alpha-WC; revPBE+D3; E_form: -0.21 eV/atom [lab value: formation enthalpy = -40.1 kJ/mol (at 298 K, by combustion calorimetry)]
Sn2Na3ClF6 [R-3c, rhombohedral]; r2SCAN+D3; E_form: -2.60 eV/atom
SnNb2C MAX phase [P6_3/mmc, hexagonal]; BEEF-vdW; E_form: -0.41 eV/atom
tetragonal Fe2B [I4/mcm]; RPBE; E_form: -0.29 eV/atom [lab value: formation enthalpy = -71.13 kJ/mol, or -0.2457 eV/atom (298 K)]
AuAgTe4 [P2/c, monoclinic]; OFR2; E_form: -0.08 eV/atom
defect chalcopyrite Ga2HgSe4; r2SCAN+D4; E_form: -0.60 eV/atom
In2HgS4 thiospinel; PBE; E_form: -0.46 eV/atom
sulvanite NbCu3Se4 [P-43m, cubic]; r2SCAN-L; E_form: -0.57 eV/atom
AlRe2 [I4/mmm, tetragonal]; r2SCAN; E_form: -0.31 eV/atom
KBH4 [P4_2/nmc, tetragonal]; vdW-DF-cx; E_form: -0.40 eV/atom [lab value: KBH4 (Fm-3m): formation enthalpy = -227.4 kJ/mol (298 K)]
orthorhombic InLiS2; PBE0; E_form: -1.09 eV/atom
rutile MnF2; BEEF-vdW, with its ensemble's spread; E_form: -2.63 eV/atom [lab value: formation enthalpy = -803 kJ/mol (298 K)]
HfPtSn [F-43m]; LDA; E_form: -1.01 eV/atom
IrHo [Pm-3m, cubic]; BEEF-vdW, with its ensemble's spread; E_form: -0.89 eV/atom [lab value: formation enthalpy = -161 kJ/mol (298 K, high temperature calorimetry)]
Cu2Y [Imma, orthorhombic]; vdW-DF3-opt2; E_form: -0.30 eV/atom
C15 LaPt2 [Fd-3m]; HSE06+D3; E_form: -1.23 eV/atom
α-Cs3Sb2Cl9 [P321, trigonal]; r2SCANh; E_form: -1.64 eV/atom
NaSmP2S6 [P21/c]; rVV10; E_form: -0.97 eV/atom
Pb3B3O10N [Pnma, orthorhombic]; rVV10; E_form: -1.72 eV/atom
melonite (NiTe2); PBE0; E_form: -0.28 eV/atom [lab value: formation enthalpy = -21 kcal/mol (298 K)]
α-Ta2SrO6; PBEsol; E_form: -3.09 eV/atom
ZnCs2Ge3S8 [P2_1/c, monoclinic]; r2SCANh (remark: it relaxed far from the starting structure); E_form: -0.88 eV/atom
AlB2-type ZrB2 [P6/mmm]; r2SCAN+rVV10; E_form: -1.08 eV/atom [lab value: formation enthalpy = -308.78 kJ/mol]
VYbO4 [I4_1/amd, tetragonal]; vdW-DF-cx; E_form: -2.83 eV/atom